| crystal | symmetry | case | functional | remark | result | lab value |
|---|---|---|---|---|---|---|
| ULa6O12 | R-3, #148 | - | PET-MAD-S 1.6+D3(BJ) (machine-learned potential) | - | mean atomic volume 16 Å³ per atom | volume 16.62 Å³/atom (diffraction) |
| PbZrO3 | R3c | - | GGA-PBEsol | - | mass density 8.117 g/cm³; average nearest-neighbor distance ⟨d_NN⟩ 2.125 angstrom; a 5.836 angstrom; unit-cell parameter c 14.42 angstrom; mean distance between the zirconium site and the 6 closest atoms 2.100 angstrom | PbZrO3 (Pbam): density 8.3 g/cm³ |
| TiSc2MgO | P4/mmm, #123 | - | TPSS | - | DOS near E_F (about ±0.2 eV) 0.732 states/eV per atom | - |
| W4Nb2TaHf | C2/m, #12 | - | r²SCAN | - | mean distance between the hafnium site and the 8 closest atoms 2.829 angstrom | - |
| C4H11NO2S | Pmn2_1, #31 | - | GW (G₀W₀@HSE06) | - | computed electronic band gap 9.4 eV | - |
| Cd5Se4Te | I4/mmm, #139 | - | MACE-MPA-0 (machine-learned potential) | - | B_0 49 GPa | - |
| Ga6InP4Sb3 | Cm, #8 | - | r²SCAN | - | formation energy -0.3 eV per atom | - |
| Ni5Pd | C2/m, #12 | spin-unpolarized | GGA-PBEsol | - | mean atomic volume 11 Å³ per atom | - |
| Al4In2As5Sb | P3m1, #156 | (0001) plane strained biaxially by +1% | GGA-PBEsol | - | mean atomic volume 26 Å³ per atom | - |
| ReCsF6 | R-3m, #166 | - | AM05+SOC | - | total magnetic moment per atom 0.2 μ_B/atom | - |
| C12H12N2Te2 | P-1 | +2.4% uniaxial strain along [001], other dimensions held | HSE06+D3(BJ) | - | computed minimum direct band gap 2.154 eV; direction-averaged hole mass m_h (harmonic mean) 1.369 m_e | - |
| Cu2Pt3Mo | P4/mmm, #123 | under biaxial strain of +1% in the (001) plane, other dimensions fixed | EAM (force field) | - | strain energy 3.520 meV per atom; average of the two in-plane principal stresses (tension taken as positive) 4.021 GPa | - |
| V2HfC2 | C2, #5 | - | r²SCAN | - | mean atomic volume 12 Å³ per atom | - |
| diplatinum silicide | I4/mmm, #139 | (100) plane strained biaxially by +2.4% | r²SCAN | - | DOS near E_F (about ±0.2 eV) 0.235 states/eV per atom; avg. Fermi velocity v_F 11.48 10⁵ m/s; strain energy 12.48 meV per atom; average of the two in-plane principal stresses (tension taken as positive) 4.848 GPa | - |
| Ni4PtCoMn4 | P4/m, #83 | - | r²SCAN+rVV10 | not the ground state; doubtful: it relaxed to a cell whose proportions differ from the given one's by over 8% | total magnetic moment per atom 2.0 μ_B/atom | - |
| SnAu4Sb | P4mm, #99 | - | r²SCAN | without LO-TO splitting | highest phonon wavenumber at q = 0 (without LO–TO splitting) 152 cm^-1 | - |